Simulation summary

In experiments on CaGa2 (P63/mmc), the formation enthalpy is -0.402 eV per atom (give or take 0.05, at 298 K, by liquid-gallium solution calorimetry). With DFT-PBEsol, we obtain for CaGa$_2$ [#194] a formation energy from the elements of -0.56 eV/atom.
Calculations on gold(I) sulfate (Au$_2$SO$_4$) [#70] with r²SCAN+D3(BJ) yield a formation energy from the elements of -0.68 eV/atom.
With rev-vdW-DF2, we obtain for Hf$_4$TiSnS$_{12}$ [#2] a formation energy from the elements of -1.45 eV/atom.
Calculations on a freestanding sheet of GeCrTe$_3$ with revPBE (remark: doubtful: it includes the strain energy of another functional's geometry) yield a formation energy from the elements of -0.20 eV/atom.
With DFT-PBE, we obtain for HfZrSnSe$_6$ [#149] (remark: doubtful: it includes the strain energy of another functional's geometry) a formation energy from the elements of -0.94 eV/atom.
Calculations on Ta$_2$Mo$_2$S$_5$Se$_3$ [#6] with PET-OMAD-S (machine-learned potential) (remark: doubtful: it includes the strain energy of another functional's geometry) yield a formation energy from the elements of -0.95 eV/atom.
Calculations on PdSe2 [Pa-3] with DFT (r2SCAN) yield a formation energy from the elements of -0.29 eV/atom.
Calculations on AgPS3 [C2/m] with PET-MAD-S 1.6 (machine-learned potential) yield a formation energy from the elements of -0.27 eV/atom.
Calculations on a freestanding sheet of iron(II) sulfide (FeS) [#129] (1 layer) with PET-OMat-S (machine-learned potential) (remark: doubtful: it includes the strain energy of another functional's geometry) yield a formation energy from the elements of -0.52 eV/atom.
With MACE-MPA-0 (machine-learned potential), we obtain for Ni$_2$As [#189] a formation energy from the elements of -0.22 eV/atom.
Experimentally, Ni3S2 (R32) has a formation enthalpy of -47.5 kcal/mol (298 K, H2-H2S equilibrium). With PET-OMat-S (machine-learned potential), we obtain for heazlewoodite (nickel subsulfide) a formation energy from the elements of -0.36 eV/atom.
With DFT-PBE, we obtain for Mn$_2$AlAs [#4] a formation energy from the elements of -0.21 eV/atom.
With DFT (LDA), we obtain for beta1-NiZn [#123] (remark: doubtful: it includes the strain energy of another functional's geometry) a formation energy from the elements of -0.32 eV/atom.
With DFT (LDA), we obtain for Na$_6$SbBi [#187] (remark: doubtful: it includes the strain energy of another functional's geometry) a formation energy from the elements of -0.43 eV/atom.
With PET-OMAD-S (machine-learned potential), we obtain for PbSnSe$_3$ [#160] (remark: doubtful: it includes the strain energy of another functional's geometry) a formation energy from the elements of -0.36 eV/atom.
Experiment gives TaC (Fm-3m) a formation enthalpy of -144.63 kJ/mol (298 K). With revPBE, we obtain for rock-salt tantalum carbide (remark: doubtful: it includes the strain energy of another functional's geometry) a formation energy from the elements of -0.66 eV/atom.
Calculations on MnFeGa$_2$F$_{10}$ [#12] with r²SCAN+rVV10 yield a formation energy from the elements of -2.79 eV/atom.
With revPBE, we obtain for InVC$_2$ [#160] (remark: doubtful: it includes the strain energy of another functional's geometry) a formation energy from the elements of 0.64 eV/atom.
With DFT-PBE, we obtain for Ti$_4$FeCo$_3$ [#229] a formation energy from the elements of -0.41 eV/atom.
In the lab, Bi2Se2Te (R-3m) shows a formation enthalpy of -128 kJ/mol. With PBE+D3(BJ), we obtain for skippenite (Bi$_2$Se$_2$Te) [#166] a formation energy from the elements of -0.31 eV/atom.
In experiments on PdCu (Pm-3m), the formation enthalpy is -25.3 kJ/mol. With PET-MAD-S 1.6 (machine-learned potential), we obtain for B2 PdCu a formation energy from the elements of -0.13 eV/atom.
With DFT-PBEsol, we obtain for ordered Ni6Al0.5Ga0.5Si [I4/mmm] (remark: doubtful: it includes the strain energy of another functional's geometry) a formation energy from the elements of -0.45 eV/atom.
As measured, SiO2 (P3221) has a formation enthalpy of -910.7 kJ/mol (alpha quartz, single crystal, 298.15 K). With MACE-MPA-0 (machine-learned potential), we obtain for alpha-quartz silica [#154] a formation energy from the elements of -2.97 eV/atom.
Calculations on Au$_3$Cu$_2$BiIn$_2$Sn [#156] with PET-OMAD-S (machine-learned potential) yield a formation energy from the elements of -0.01 eV/atom.